Simulation summary

formula; space group; system; theory; result; measured
Co4GeMn2Si; P4/mmm, No. 123; -; r²SCAN; "highest magnetic moment on any atom 3.21 Bohr magnetons; magnetization 1.30 T; magnitude of the spin polarization at the Fermi level 97 %; energy advantage of parallel spin alignment over the best alternative arrangement 167 meV per magnetic atom"; -
B6Sb; R-3m; -; HSE06; calculated smallest direct gap 3.21 eV; -
cesium platinide; P6_3/mmc, No. 194; spin-unpolarized; r²SCAN; cell volume per atom 38 Å^3/atom; -
potassium oxide; P4_2/mnm, No. 136; -; a fit to the RPA's screening (on r2SCAN's bands); inverse screening length μ 1.14 Å⁻¹; -
orthorhombic CsFeO2; -; -; HSE06; "highest magnetic moment on any atom 3.71 Bohr magnetons; magnetization 0.00 T; energy advantage of parallel spin alignment over the best alternative arrangement -337 meV per magnetic atom"; ordered moment = 3.9 μB (for Fe, neutron powder diffraction)
LiZr8CoPd8Pb8; P-42m; -; r²SCAN; "shear modulus μ 48 GPa; Young's modulus E 128 GPa"; -
vanadium ruthenium zinc germanide V8Ru16ZnGe7; Fm-3m, No. 225; -; r²SCAN; "density ρ 10.10 g/cc; E_compound − E_competing phases -21 meV/atom; atomisation energy per atom 5.64 eV per atom; D(EF) 0.47 per eV per atom"; -
CdIn4C4H10F12; R3m; -; r²SCAN; magnetic moment per atom 0.0 μB per atom; -
MgGa2GeO6; Imma; -; r²SCAN; magnetic moment per atom 0.0 μB per atom; -
scandium carbide Sc4C3; I-43d, No. 220; -; HSE06; calculated energy band gap 1.0 eV; -
lead zinc oxide PbZn2O4; Imma, No. 74; -; r²SCAN; first-stage gravimetric zinc release capacity 32.5 %; -
tungsten iron cobalt phosphide WFe2CoP2; Pmn2_1, No. 31; -; r²SCAN; "magnetic anisotropy field μ₀H_K calculated self-consistently with r²SCAN 17.8 T; self-consistent magnetic hardness factor κ at the r2SCAN level 4.05; upper bound on (BH)_max from self-consistent r2SCAN 58 kJ/m³; r²SCAN-calculated μ_0M_s 0.54 T"; -
α-calcium chromite; -; -; r2SCAN+U; ΔHf -2.7 eV per atom; CaCr2O4 (Pnma): formation enthalpy = -1830 kJ/mol (298 K, thermochemical tables)
Sc2Re; Cmcm; -; r²SCAN; ΔHf 0.1 eV per atom; -
scandium aluminum phosphide ScAlP2; P3m1, No. 156; -; r2SCAN+rVV10; cell volume per atom 20 Å^3/atom; -
CaLa3Mg5; Pm; -; r²SCAN; cell volume per atom 30 Å^3/atom; -
BaPb2; P-3m1; -; r2SCAN+rVV10; magnetic moment per atom 0.0 μB per atom; -
GeIr2O5; P-1; -; r²SCAN; "highest magnetic moment on any atom 0.29 Bohr magnetons; magnetization 0.00 T; magnitude of the spin polarization at the Fermi level 0.00 %; energy advantage of parallel spin alignment over the best alternative arrangement -12 meV per magnetic atom"; -
Ca2Pd5Au2Bi; P4/mbm; -; r²SCAN; bulk modulus B0 105 GPa; -
ClF3Tc; P2_1/c, No. 14; -; r2SCAN+rVV10; "highest magnetic moment on any atom 1.48 Bohr magnetons; magnetization 0.00 T; energy advantage of parallel spin alignment over the best alternative arrangement -31.1 meV per magnetic atom"; -
yttrium niobium carbide YNb3C3; P1, No. 1; -; r²SCAN; "density ρ 6.88 g/cc; atomisation energy per atom 7.22 eV per atom; D(EF) 0.281 per eV per atom"; -
NbMn6AlC2; Fm-3m; (110) surface; r²SCAN; surface energy per unit area 2.2 J/m²; -
praseodymium cobalt tin hydride PrCoSnH2; P6_3/mmc, No. 194; -; r²SCAN; "density ρ 7.39 g/cc; E_compound − E_competing phases 57 meV/atom; D(EF) 0.50 per eV per atom"; -
copper iron rhodium oxide CuFeRh2O5; P6_3/mmc, No. 194; -; r2SCAN+U; ΔHf -1.1 eV per atom; -